Computed values

Formula	Space group	Method	Calculated VBM–CBM gap [eV]	measured
PdGeSe	P21/c	HSE06	0.0	-
Na2GeTeS4	I-4	r2SCAN	2.0	-
Tl2SnCl4F2	C2/m	HSE06	4.0	-
Ba2CrO3F	P4/nmm	HSE06	4.0	-
calcium metatantalate	P-31m	r2SCAN	4.8	CaTa2O6 (phase not stated): band gap = 4.0 eV
Cu2CoCl4	I-42m	r2SCAN+U	1.6	-
Sc2CuAg	P4/mmm	r2SCAN	0.0	-
Ba(OH)2·H2O	Pmc21	HSE06	6.2	-
Ba3GaAs3	Cmce	r2SCAN+rVV10	0.8	-
alpha-strontium pyrovanadate	P-1	HSE06	5.1	band gap = 2.97 eV (powder, UV-visible absorption edge)
dicesium trisulfide	Cmc21	r2SCAN+rVV10	1.6	-
marcasite-type cobalt ditelluride	-	HSE06	0.0	band gap = 0 eV (a metal, no gap)